DFT results

Task: estimate the PET-OMAD-S (machine-learned potential) result for HfNbWAl9 (Fmm2).
Answer: mean atomic volume 15.7 A^3/atom

Experiment gives unstrained SnO2 (P42/mnm) a volume of 11.92 Å³/atom (diffraction).
Q: What does r2SCAN give for pyrite-type SnO2 (Pa-3) (+0.5% [111] uniaxial strain)?
A: The mean atomic volume is 11.1 A^3/atom.

Q: What does r2SCAN give for Be4CdTe5 (I-4m2) (-0.8% [001] uniaxial strain) (remark: without LO-TO splitting)?
A: The highest Γ-point phonon frequency is 512 1/cm.

Task: estimate the LDA result for In2AlGaN3As (Pm).
Answer: average DOS within approximately ±0.4 eV of the Fermi level 0.129 states/eV per atom

In the lab, Gd2O3 (Ia-3) shows a volume of 15.70 Å³/atom (diffraction).
Q: What does HSE06 give for hexagonal Gd2O3 (P-3m1)?
A: The mean atomic volume is 14.2 A^3/atom.

Q: What does LAK give for ordered Mg0.5Cd0.5O (R-3m)?
A: The mean atomic volume is 11.5 A^3/atom.

Q: What does PET-OMAD-S (machine-learned potential) give for Al7P4Sb3 (R3m)?
A: The E_f is -0.31 eV/atom.

When unstrained MgTe (F-43m) is measured, the band gap is 3.5 eV (quoted in the Experimental column of Table 1).
Q: What does HSE06 give for MgTe (F-43m) (-0.8% biaxial strain in the (001) plane)?
A: The calculated VBM–CBM gap is 3.27 eV.

Q: What does PBEsol give for K5LiO2Po (P4/mmm)?
A: The mean atomic volume is 28.8 A^3/atom.

Q: What does r2SCAN give for ordered InP0.25As0.25Sb0.5 (Amm2)?
A: The E_f is -0.27 eV/atom.

Q: What does BEEF-vdW give for H2Cd2O3 (P-3m1)?
A: The E_f is -1.03 eV/atom.

Task: estimate the HSE06 result for FrMnCl3 (P63/mmc) (remark: not the ground state).
Answer: mean atomic volume 31.1 A^3/atom

Task: estimate the PBEsol result for Heusler TiRu2Sn.
Answer: E_f -0.59 eV/atom

Q: What does vdW-DF-cx give for Sr2CuZnO4 (P4/mmm) (remark: doubtful: it includes the strain energy of another functional's geometry)?
A: The E_f is -2.07 eV/atom.

Q: What does HSE06 give for HfNiSi2 (P4/nmm)?
A: The single-crystal elastic constant C33 is 207.7 GPa, the single-crystal elastic constant C44 is 124.5 GPa, the Poisson's ratio ν_H in the Hill approximation is 0.241, the longitudinal wave speed c_L in a polycrystal is 5.705 km s⁻¹, the polycrystalline shear wave velocity is 3.331 km s⁻¹ and the elastic-constant Debye temperature T_D is 448.2 K.

Q: What does HSE06 give for PbMnF6 (R-3)?
A: The maximum spin magnetic moment on a single atom is 2.672 μB.

Task: estimate the PBEsol result for VPd2Zn (Fmmm).
Answer: bulk modulus B 179 GPa

Task: estimate the WC result for SrBaNBr (R-3m) (remark: doubtful: it includes the strain energy of another functional's geometry).
Answer: E_f -1.38 eV/atom

Q: What does PBEsol give for Ag2Al (Cmcm)?
A: The average DOS within approximately ±0.4 eV of the Fermi level is 0.268 states/eV per atom.

Task: estimate the PET-OMAD-S (machine-learned potential) result for W2Mo4RuCu (Pmmm).
Answer: bulk modulus B 256 GPa

Q: What does PBEsol+DMFT give for Fe3Pd2 (I4/mmm)?
A: The maximum dynamically screened moment of a d shell in the paramagnetic state is 2.466 μB and the highest instantaneous on-site magnetic moment of the d electrons is 2.728 μB.

Task: estimate the HSE06 result for Pt3SSe2Te3 (P3m1) (remark: doubtful).
Answer: average DOS within approximately ±0.2 eV of the Fermi level 0.230 states/eV per atom

Q: What does PBEsol give for VFeP (P63/mmc)?
A: The bulk modulus B is 257 GPa.

Task: estimate the HSEsol result for Cs2PtF6 (Fm-3m).
Answer: calculated VBM–CBM gap 4.98 eV